Simulation summary

When Cs2Pb2Cl3Br3 (space group Cm, no. 8) (under biaxial strain of -1.6% in the (100) plane) is calculated with LDA, the volume is 35.9 Å³/atom.

When BaCaGe2O6 (space group P4/mmm) is calculated with MACE-MPA-0 (machine-learned potential), the bulk modulus is 159 GPa.

When a 2D slab of SnBiSbTe4 is calculated with HSE06 (remark: doubtful: the step to a band edge, which was taken from another method's bands, may not hold here), the ionization energy is 4.90 eV.

When Bi2O2Se (space group I4/mmm, no. 139) is calculated with HSE06, the calculated band gap is 1.00 eV.

We ran LDA on chalcopyrite MgSiN2 (space group I-42d, no. 122) and found that its energy relative to the Pna21 structure is 28.45 meV/atom.

We ran LDA on InGa2Al2Sb5 (space group Imm2, no. 44) (remark: doubtful: it includes the strain energy of another functional's geometry) and found that its energy of formation is -0.11 eV/atom.

We ran PBE on AlAgTe2 (space group P-421m, no. 113) and found that its volume is 26.3 Å³/atom. Experimentally, AlAgTe2 (I-42d) has a volume of 29.31 Å³/atom (diffraction).

We ran MACE-MPA-0 (machine-learned potential) on Ba2ZrTiO6 (space group P4/mmm, no. 123) and found that its energy of formation is -3.28 eV/atom.

We ran rigid-ion Morse (force field) on cuprite Cu2O (under biaxial strain of +1.2% in the (110) plane) and found that its energy relative to the unstrained cell is 0.856 meV/atom and its mean in-plane stress, positive in tension is 0.910 GPa.

We ran PET-MAD-S 1.6+D3(BJ) (machine-learned potential) on Zn4SSeTe2 (space group Amm2, no. 38) (remark: without LO-TO splitting) and found that its top optical phonon is 279 cm-1.

We ran PBE on FeNiO2 (space group Fd-3m, no. 227) (remark: not the ground state; doubtful) and found that its net moment is 1.50 μB/atom.

When Hf4CN2 (space group Cmme, no. 67) (at p = 10 GPa) is calculated with revTPSS, the density of states within about 0.4 eV of the Fermi level is 0.458 states/eV per atom.

We ran PBE on SrPbGeO4 (space group P212121, no. 19) ((010) in-plane biaxial strain of +2.25%, no out-of-plane cell relaxation) and found that its mean distance to the nearest neighbour is 1.968 Å, its shortest distance from O to its first shell of neighbours is 1.772 Å and its longest distance from O to its first shell of neighbours is 1.809 Å.

We ran LDA on a 2D slab of WSeTe (remark: doubtful) and found that its ionization energy is 5.56 eV.

We ran r2SCAN on Cu3Al (space group Pmmn, no. 59) and found that its volume is 12.1 Å³/atom.

When a sheet of NbSe2 is calculated with revPBE (remark: without LO-TO splitting), the top optical phonon is 280 cm-1.